Simulation summary

According to r2SCAN, at 300 K with vibrations, orthorhombic W₂CoB₂ [Immm] has a V(300 K) from r2SCAN with phonon contributions of 10.24 A^3/atom. Measurements on W2CoB2 (Immm) find a volume of 10.26 Å³/atom (diffraction). According to r2SCAN, at 300 K with vibrations, cubic ScZr₃N₄ [Pm3̄m] has a V(300 K) from r2SCAN with phonon contributions of 11.99 A^3/atom. At the r2SCAN, at 300 K with vibrations level, Ag2Au3 [P4/m] shows a V(300 K) from r2SCAN with phonon contributions of 17.68 A^3/atom. At the r2SCAN, at 300 K with vibrations level, m-ZrO₂ shows a V(300 K) from r2SCAN with phonon contributions of 11.91 A^3/atom. In experiments on ZrO2 (P21/c), the volume is 11.88 Å³/atom (diffraction). According to r2SCAN, at 300 K with vibrations, Mg2SiO4 [Fd-3m] has a V(300 K) from r2SCAN with phonon contributions of 9.47 A^3/atom. Measurements on it find a volume of 9.36 Å³/atom (diffraction). At the r2SCAN+rVV10, at 300 K with vibrations level, AlSb shows a V(300 K) from r2SCAN with phonon contributions of 29.36 A^3/atom. Measurements on AlSb (F-43m) find a volume of 28.86 Å³/atom (diffraction). At the r2SCAN, at 300 K with vibrations level, HfSiO4 [I41/amd] shows a V(300 K) from r2SCAN with phonon contributions of 10.85 A^3/atom. Experiment gives HfSiO4 (I41/amd) a volume of 10.73 Å³/atom (diffraction).